First-principles data

LaCoC2 [Cc], Ni substituting for Co, 1 in 8
functional: r2SCAN
a: 5.466 Å
lattice constant b: 5.467 Å
lattice parameter c: 7.418 Å
mean distance between the dopant and its 4 nearest neighbours: 2.025 Å
change in cell volume per atom: 0.245 %

Pt5Pd7 [Cm], Ag substituting for Pd (site 4 of 7), 1 in 21
functional: r2SCAN
a: 11.76 Å
lattice constant b: 3.938 Å
lattice parameter c: 8.750 Å
mean distance between the dopant and its 12 nearest neighbours: 2.783 Å
change in cell volume per atom: 0.378 %

trigonal TiMoSi₃C₅ [P3m1, #156], substitutional vanadium on the molybdenum site, 1 in 4
functional: r2SCAN
a: 3.135 Å
lattice parameter c: 13.31 Å
mean distance between the dopant and its 4 nearest neighbours: 1.952 Å
change in cell volume per atom: -0.632 %

orthorhombic Ba₂ZnBi₂ [Ibam, #72]
functional: HSE06
a: 7.357 Å
lattice constant b: 14.46 Å
lattice parameter c: 7.145 Å
ρ: 6.625 g/cm^3
average nearest-neighbour interatomic distance: 3.084 Å
minimum nearest-neighbour distance: 2.863 Å
experiment: a = 7.28, b = 14.325, c = 7.089 Å (200 K, diffraction, on the paper's own axes)

cubic KYRuH₆ [F-43m, #216], substitutional barium on the potassium site, 1 in 8
functional: r2SCAN
a: 7.326 Å
mean distance between the dopant and its 12 nearest neighbours: 2.634 Å
change in cell volume per atom: 1.676 %

triclinic Y₆SbP₂Se₃ [P-1, #2]
functional: r2SCAN
a: 4.094 Å
lattice constant b: 8.279 Å
lattice parameter c: 9.207 Å

trigonal AuSb₄Te₇ [P-3m1, #164]
functional: r2SCAN+D3(BJ)
a: 4.252 Å
lattice parameter c: 23.68 Å

tetragonal Rb₂LiDyBr₆ [P4/mmm, #123]
functional: PBEsol
a: 7.640 Å
lattice parameter c: 5.527 Å
ρ: 4.220 g/cm^3
average nearest-neighbour interatomic distance: 2.931 Å
average distance between Rb and its 12 nearest neighbours: 3.850 Å

A15 V₃Pd, substitutional molybdenum on the vanadium site, 16.7% Mo
functional: r2SCAN
a: 4.817 Å
mean distance between the dopant and its 14 nearest neighbours: 2.802 Å
change in cell volume per atom: 2.295 %

cubic Cu₆ZnO₈ [Fm-3m, #225], substitutional manganese on the zinc site, 1 in 4
functional: r2SCAN
remark: doubtful: the cells may be in different spin or electronic states, so their differences needn't come from the stated change
a: 9.013 Å
change in cell volume per atom: 0.370 %

tetragonal FeNiCu₂ [P4mm, #99]
functional: r2SCAN
a: 2.524 Å
lattice parameter c: 7.139 Å
ρ: 8.821 g/cm^3
average nearest-neighbour interatomic distance: 2.496 Å
minimum nearest-neighbour distance: 2.478 Å

cubic barium disilicide
functional: PBEsol
a: 6.659 Å
experiment: a = 6.715 Å (SrSi2 type)

rhombohedral Ta₂W₅ [R-3m, #166]
functional: r2SCAN
a: 4.522 Å
lattice parameter c: 19.43 Å

orthorhombic EuMgBi₂ [Fmmm, #69]
functional: PBEsol
a: 6.471 Å
lattice constant b: 6.472 Å
lattice parameter c: 21.94 Å
ρ: 8.591 g/cm^3
average nearest-neighbour interatomic distance: 3.153 Å
average distance between Eu and its 12 nearest neighbours: 3.520 Å

orthorhombic Pd₃CuO₆ [Cmmm, #65]
functional: r2SCAN
a: 7.179 Å
lattice constant b: 9.931 Å
lattice parameter c: 3.080 Å

cubic RuPdGa₂ [Fm-3m, #225], substitutional gold on the ruthenium site, 1 in 8
functional: r2SCAN
a: 6.088 Å
mean distance between the dopant and its 8 nearest neighbours: 2.711 Å
change in cell volume per atom: 1.654 %

SrBi2S4 [R-3m], Sb substituting for Bi, 1 in 8
functional: r2SCAN+D3(BJ)
a: 4.081 Å
lattice parameter c: 38.36 Å
mean distance between the dopant and its 6 nearest neighbours: 2.852 Å
change in cell volume per atom: -0.447 %

orthorhombic manganese(II) selenide (MnSe) [Pmm2, #25]
functional: r2SCAN
a: 3.776 Å
lattice constant b: 11.57 Å
lattice parameter c: 6.535 Å

rhombohedral Ta₃Nb₄C₇ [R-3m, #166]
functional: r2SCAN
a: 3.163 Å
lattice parameter c: 54.26 Å

tetragonal La₂Pd₂O₅ [P4₂/m, #84]
functional: HSE06
a: 6.696 Å
lattice parameter c: 5.605 Å
ρ: 7.543 g/cm^3
average nearest-neighbour interatomic distance: 2.134 Å
minimum nearest-neighbour distance: 2.019 Å
experiment: a = 6.686, c = 5.616 Å (powder), density 7.555 g/cm³ (powder, X-ray)

sulphotsumoite (Bi₃Te₂S), substitutional selenium on the tellurium site (6-fold site), 6.25% Se
functional: r2SCAN+D3(BJ)
a: 4.312 Å
lattice parameter c: 23.83 Å
mean distance between the dopant and its 6 nearest neighbours: 3.154 Å
change in cell volume per atom: -0.707 %

orthorhombic barium metaniobate (BaNb₂O₆) [Pbam, #55], substitutional germanium on the oxygen site (site 2 of 3), 1 in 24
functional: HSE06
a: 6.018 Å
lattice constant b: 11.13 Å
lattice parameter c: 4.035 Å
mean distance between the dopant and its 2 nearest neighbours: 2.213 Å
change in cell volume per atom: 8.649 %

Pd3Sn4 [R-3m]
functional: r2SCAN
a: 4.277 Å
lattice parameter c: 28.10 Å
ρ: 8.885 g/cm^3
average nearest-neighbour interatomic distance: 2.719 Å
minimum nearest-neighbour distance: 2.678 Å

ferroelectric LiNbO3 [R3c], Sb substituting for Li, 1 in 8
functional: r2SCAN
a: 5.261 Å
lattice parameter c: 13.87 Å
mean distance between the dopant and its 6 nearest neighbours: 2.243 Å
change in cell volume per atom: 4.721 %